Computed values

* TaNbC2(11-20) surface in P-6m2, #187, d_slab = 9.3 Å: GGA-PBE calculated electronic band gap 0.0 eV
* Al4AsP3 in P-43m, #215: PBE+D3(BJ) calculated electronic band gap 1.3 eV
* Ga3P2As in Cmc21, (110) surface, 7.6 Å film: GGA-PBE calculated electronic band gap 1.7 eV
* Mo2Cr in I4/mmm, (110) surface, 8.7 Å film: WC (remark: doubtful) calculated electronic band gap 0.0 eV
* CuVOTe in P4/nmm, (100) surface, 7.2 Å film: GGA-PBEsol calculated electronic band gap 0.0 eV
* BiSbSeTe2 in R3m, #160, nanosheet, 3-layer: HSE06@PBE calculated electronic band gap 0.5 eV
* Ge2NBr in Pmn21, #31, nanosheet, 1L: PBE0@PBE calculated electronic band gap 2.2 eV
* LaYSc2O6(010) surface in Cm, #8, d_slab = 5.2 Å: HSE calculated electronic band gap 3.8 eV
* hexagonal lanthanum oxide(0001) surface in P-3m1, #164, d_slab = 6.2 Å: revPBE calculated electronic band gap 4.1 eV [expt.: bulk La2O3 (P-3m1): band gap = 5.4 eV (single crystal, optical absorption edge)]
* HfMoN2O2 in C2/m, (001) surface, 13.0 Å film: GGA-PBEsol calculated electronic band gap 1.3 eV
* NaMgAs(101) surface in P4/nmm, #129, d_slab = 11.2 Å: GGA-PBEsol calculated electronic band gap 0.5 eV
* Na3Ag2F5 in Immm: HSE06@PBE calculated electronic band gap 2.8 eV